Calculated properties

1. Rb2CuCl4 [Cmce], +1% (001) biaxial strain: PBEsol a-axis length 15.72 Å, cell length b 7.066 Å, c-axis length 6.953 Å, crystal density 3.236 g/cm3, nearest-neighbor distance averaged over all atoms 2.592 Å, smallest first-neighbour distance of rubidium 3.301 Å [experiment: Rb2CuCl4 (Cmce): a = 15.54 Å (295 K, neutron powder diffraction, on the paper's own axes)]
2. Nb2VN3 [P-3m1], at a pressure of 6 GPa: PBEsol a-axis length 3.008 Å, c-axis length 7.400 Å, crystal density 7.984 g/cm3, nearest-neighbor distance averaged over all atoms 2.114 Å, smallest first-neighbour distance of vanadium 2.061 Å, first-shell V bond distance (max.) 2.061 Å
3. ordered W0.25Mo0.75 [P2/m]: PBEsol a-axis length 2.713 Å, cell length b 4.436 Å, c-axis length 5.193 Å, crystal density 12.73 g/cm3, nearest-neighbor distance averaged over all atoms 2.711 Å, angle β between the conventional lattice vectors a and c 100.0 degrees
4. FeB-type HfSi [Pnma], +1.5% (001) biaxial strain: PBEsol a-axis length 6.941 Å, cell length b 3.823 Å, c-axis length 5.171 Å, crystal density 10.00 g/cm3, nearest-neighbor distance averaged over all atoms 2.582 Å, smallest first-neighbour distance of silicon 2.479 Å [experiment: HfSi (Pnma): a = 6.889, b = 3.772, c = 5.223 Å (diffraction, on the paper's own axes); unstrained HfSi (FeB type, Pnma): density = 10.27 g/cm³]
5. ThCN [C2/m]: r2SCAN a-axis length 7.005 Å, cell length b 3.966 Å, c-axis length 7.352 Å, crystal density 8.421 g/cm3, nearest-neighbor distance averaged over all atoms 1.992 Å, angle β between the conventional lattice vectors a and c 94.67 degrees
6. TaWCr2P4 [Amm2], at a pressure of 3 GPa: r2SCAN a-axis length 3.146 Å, cell length b 6.246 Å, c-axis length 11.00 Å, crystal density 9.105 g/cm3, nearest-neighbor distance averaged over all atoms 2.365 Å, smallest first-neighbour distance of chromium 2.327 Å
7. Rb2SBr3I3 [R3m]: PBEsol a-axis length 7.634 Å, c-axis length 18.39 Å, crystal density 4.419 g/cm3, nearest-neighbor distance averaged over all atoms 2.850 Å, smallest first-neighbour distance of iodine 2.668 Å, first-shell I bond distance (max.) 2.668 Å
8. Bi2FeAlO6 [C2/m], at a pressure of 4 GPa: PBEsol a-axis length 5.409 Å, cell length b 5.275 Å, c-axis length 7.546 Å, crystal density 9.205 g/cm3, nearest-neighbor distance averaged over all atoms 1.959 Å, smallest first-neighbour distance of aluminum 1.866 Å